First-principles data

According to PBE+D3(BJ), Mo2Re2S5Se3 (Pm) (+0.8% uniaxial strain along [010]) has a density of states within about 0.4 eV of the Fermi level of 0.441 states/eV per atom, an energy relative to the unstrained cell of 0.567 meV/atom and a uniaxial stress, positive in tension of 1.148 GPa.
At the GGA-PBEsol level, AgAu3O2 (R-3m) shows a mean electron effective mass of 0.73 m_e.
At the PET-MAD-S 1.6 (machine-learned potential) level, Ag5Ti2F13 (C2/m) (+1% biaxial strain in the (001) plane) shows a volume of 13.6 Å³/atom.
According to GGA-PBE, Ag3CuIn8 (C222) (-4.5% biaxial strain in the (001) plane) has a mean in-plane stress, positive in tension of -6.482 GPa.
At the GGA-PBE level, Mg2SnSiO6 (R3) (+1.5% biaxial strain in the (0001) plane) (remark: doubtful) shows a hole mass (harmonic mean over directions) of 2.414 m_e.
According to MACE-MPA-0 (machine-learned potential), Nb3MoRu5Co3 (Pmm2) (+2% uniaxial strain along [001], other dimensions held) has an energy relative to the unstrained cell of 5.023 meV/atom and a uniaxial stress, positive in tension of 5.553 GPa.
According to r2SCAN+D3(BJ), β-silicon(IV) bromide (at 0.5 GPa) (remark: doubtful) has a hole mass (harmonic mean over directions) of 2.675 m_e.
At the PBE+D3(BJ) level, indium(II) telluride (Fm-3m) (at 4 GPa) shows a volume of 27.3 Å³/atom. In experiments on InTe (Fm-3m) at ambient pressure, the volume is 29.22 Å³/atom (diffraction).
At the DFT-LDA level, Hg3Sb2 (Pn-3m) (on the lattice of Cd3Sb2) (remark: doubtful) shows a density of states within about 0.2 eV of the Fermi level of 0.415 states/eV per atom.
According to GGA-PBEsol, Ba2Sc4HfZrO12 (Pm) (at 16 GPa) has a longest distance from Ba to its first shell of neighbours of 2.735 Å and a change in volume of -7.832 %.
At the MACE-MPA-0 (machine-learned potential) level, Hf3NbO8 (Cmmm) shows a bulk modulus of 266 GPa.
At the GGA-PBEsol level, IrMoO5 (Amm2) (+0.8% biaxial strain in the (001) plane) shows a lattice constant a of 3.785 Å, a lattice constant b of 3.936 Å, a lattice constant c of 12.30 Å, a density of 6.674 g/cm³, a mean distance to the nearest neighbour of 1.892 Å and a shortest distance from Ir to its first shell of neighbours of 1.892 Å.